First-principles data

## CuBiMo2O8 (space group P1, triclinic), neutral interstitial bismuth (Bi_i), 36-atom supercell
r²SCAN results
calculated largest energy gap near the Fermi level: 0.513 eV
calculated HOMO-LUMO energy gap ΔEHL: 0.513 eV

## K6Fe2O5 (space group Cm, monoclinic), neutral vacancy on the oxygen sublattice (V_O) (site 3 of 3), 26-atom supercell
GGA-PBEsol results
remark: doubtful
calculated largest energy gap near the Fermi level: 0.809 eV

## Nb14WPt (space group Cmmm), neutral C interstitial, 32-atom cell
r²SCAN results
density of electronic states g(E) within roughly 0.4 eV on either side of the Fermi level: 0.875 states/eV per atom

## Cs2PoAt6 (space group Fm-3m), Te substituting for Po, 1 in 4
r²SCAN+D3(BJ) results
remark: doubtful: it includes the strain energy of another functional's geometry
ΔE_sub: 0.45 eV

## V3AsN (110) surface (space group Cmcm, orthorhombic), 5.9 Å thick
HSEsol results
work function: 3.89 eV

## GaAl2P3 (010) surface (space group Cmc2_1, orthorhombic), 10.0 Å thick
SCAN results
remark: doubtful: it includes the strain energy of another functional's geometry
surface energy: 0.92 J m⁻²

## Sc2CoSiGe (001) surface (space group C2/m, monoclinic), 8.3 Å thick
r²SCAN results
work function: 3.48 eV

## ilmenite-type calcium stannate, cobalt dopant on a tin site (Co_Sn), substituted fraction x = 1/8
HSEsol results
calculated largest energy gap near the Fermi level: 2.467 eV
calculated HOMO-LUMO energy gap ΔEHL: 2.467 eV
total spin magnetic moment of the cell: 5 μB
largest atomic spin magnetic moment: 3.347 μB
measured: undoped CaSnO3 (R-3): band gap = 4.4 eV (powder, optical absorption)

## Ba5Mg (space group P4/mmm)
r²SCAN+D3(BJ) results
average volume per atom: 57.3 Å3/atom

## NaSr3RuO6 (space group R-3c, rhombohedral), rhodium dopant on a ruthenium site (Rh_Ru), substituted fraction x = 1/4
GGA-PBEsol results
remark: not the ground state; doubtful
total spin magnetic moment of the cell: 7 μB
largest atomic spin magnetic moment: 1.576 μB

## Cs3RbSn4Bi4 (space group Cm, monoclinic)
r²SCAN results
average volume per atom: 43.4 Å3/atom

## NbCoTe2 (space group Cmce, orthorhombic)
PBEsol+DMFT results
calculated energy band gap: 0.00 eV